Task: estimate the DFT-HSE06 result for Mg3Zn2HgS6 (P3m1).
Answer: theoretical energy band gap 2.24 eV

Q: What does r²SCAN+SOC give for RbKPb2S3 (Cm)?
A: The formation enthalpy is -0.87 eV/atom.

Q: What does DFT-r2SCAN give for Pb3MgSnTe5 (R3m)?
A: The elastic stiffness constant C13 is 32.49 GPa, the elastic stiffness constant C33 is 68.01 GPa, the elastic stiffness constant C44 is 33.87 GPa, the polycrystalline Poisson's ratio ν (Hill average) is 0.266, the longitudinal wave velocity of the polycrystalline aggregate is 3.272 km s⁻¹ and the isotropic aggregate V_S is 1.847 km s⁻¹.

Q: What does PBEsol+U give for Cs2VMnF6 (Fm-3m)?
A: The bulk modulus is 68 GPa.

Q: What does DFT-PBEsol give for 15R-ZnS (R3m)?
A: The volume per atom is 19.2 Å³/atom.
Measurements on it find a volume of 19.85 Å³/atom (15-layer polytype, diffraction).

Q: What does DFT-PBEsol give for Ag2Hg4B2Se3S5 (P1)?
A: The bulk modulus is 67 GPa.

Task: estimate the DFT-r2SCAN result for Al3N2As (P3m1) (remark: without LO-TO splitting).
Answer: highest Γ-point phonon frequency 761 cm^-1

Task: estimate the r²SCAN+D3(BJ)-ATM result for LuVO4 (Cmcm).
Answer: theoretical energy band gap 3.62 eV
As measured, LuVO4 (I41/amd) has an optical gap of 3.76 eV (at an unstated temperature, by optical absorption, on a single crystal).